Calculated properties

At the HSEsol level, the Pt-Ni compound PtNi<sub>5</sub> (P-6m2) (-0.75% equibiaxial strain in (0001)) shows a theoretical bandgap energy of 0.00 eV.
At the r²SCAN level, CsNaIn<sub>2</sub>Br<sub>4</sub> (cesium sodium indium bromide) (P2/m) shows a directionally averaged hole effective mass (harmonic mean) of 1.067 m_0.
At the PBEsol level, K<sub>2</sub>HgSnSe<sub>4</sub> (potassium mercury tin selenide) (I-42m) (at 1 GPa) shows a mean atomic volume of 26.7 Å³/atom. As measured, K2HgSnSe4 (I-42m) at ambient pressure has a volume of 28.27 Å³/atom (diffraction).
According to TPSS, the Sn-Cu compound SnCu (Cmcm) has an enthalpy of formation of -0.01 eV per atom.